Ga5AlAs5Bi (P3m1) by GGA-PBEsol (remark: without LO-TO splitting) => highest Γ-point phonon frequency 355 cm^-1
KF (Fm-3m), uniaxial [001] strain of +2% by PBE+D3(BJ) (remark: without LO-TO splitting) => highest Γ-point phonon frequency 188 cm^-1 [experiment: unstrained KF (Fm-3m): highest zone-centre phonon = 185.8 cm⁻¹]
SrSnTi2O6 (Fm-3m) by SevenNet-0 (machine-learned potential) (remark: without LO-TO splitting) => highest Γ-point phonon frequency 789 cm^-1
Mo2VSc (P2/m), +3% equibiaxial strain in (010), other strain components zero by PET-MAD-S 1.6 (machine-learned potential) (remark: without LO-TO splitting) => highest Γ-point phonon frequency 281 cm^-1
GaIn3As4 (R3m) by GGA-PBEsol (remark: without LO-TO splitting) => highest Γ-point phonon frequency 247 cm^-1
rock-salt ScSb (Fm-3m) by GGA-PBE (remark: without LO-TO splitting) => highest Γ-point phonon frequency 208 cm^-1
YLaH6O6 (P-6) by MACE-MPA-0 (machine-learned potential) (remark: without LO-TO splitting) => highest Γ-point phonon frequency 3686 cm^-1
WP (P-6m2) by GGA-PBEsol (remark: without LO-TO splitting) => highest Γ-point phonon frequency 406 cm^-1
ZrYCl2, atomically thin sheet, +1.2% in-plane biaxial strain by GGA-PBE (remark: without LO-TO splitting) => highest Γ-point phonon frequency 286 cm^-1
ZnMg2O3 (P-3m1) by GGA-PBEsol (remark: without LO-TO splitting) => highest Γ-point phonon frequency 615 cm^-1
RuVO3 (R32) by SevenNet-l3i5 (machine-learned potential) (remark: doubtful: it relaxed to a cell whose proportions differ from the given one's by over 8%; without LO-TO splitting) => highest Γ-point phonon frequency 565 cm^-1
Cu2GaScO4 (P-3m1) by GGA-PBEsol (remark: without LO-TO splitting) => highest Γ-point phonon frequency 744 cm^-1
high-pressure hexagonal Li2CO3 by AM05 (remark: without LO-TO splitting) => highest Γ-point phonon frequency 1426 cm^-1 [experiment: Li2CO3 (C2/c): highest zone-centre phonon = 1468 cm⁻¹ (powder, ATR infrared spectroscopy)]
BiLiF6 (R-3) by GGA-PBEsol (remark: without LO-TO splitting) => highest Γ-point phonon frequency 540 cm^-1
HfZrO4 (P-4m2) by SevenNet-0+D3(BJ) (machine-learned potential) (remark: without LO-TO splitting) => highest Γ-point phonon frequency 640 cm^-1
Si2GeSn (P-4m2), (001) in-plane biaxial strain of -1.2% by DFT-LDA (remark: without LO-TO splitting) => highest Γ-point phonon frequency 385 cm^-1